Simulation summary

PBE+D3(BJ) predicts that MoSSe [Cm] has a mean atomic volume of 18.4 Å³ per atom.
vdW-DF-C09 predicts that Co$_2$PtTiAl$_4$ [#38] has a mean atomic volume of 13.5 Å³ per atom.
PBE gives α-quartz GeO2 [P3221] a mean atomic volume of 14.4 Å³ per atom. In the lab, it shows a volume of 13.54 Å³/atom (298 K, diffraction).
PET-OMAD-S (machine-learned potential) predicts that antiperovskite Sc$_3$InC has a mean atomic volume of 18.3 Å³ per atom.
PBE+D3(BJ) predicts that W$_3$S$_5$Te [#8] has a mean atomic volume of 18.6 Å³ per atom.
PBE predicts that sodium bismuth titanate [#12] has a mean atomic volume of 15.7 Å³ per atom.
PBE predicts that ScIn2Al3N6 [Cm] has a mean atomic volume of 13.0 Å³ per atom.
PBE predicts that tetragonal yttrium oxychloride [#129] has a mean atomic volume of 17.2 Å³ per atom. When YOCl (P4/nmm) is measured, the volume is 16.75 Å³/atom (diffraction).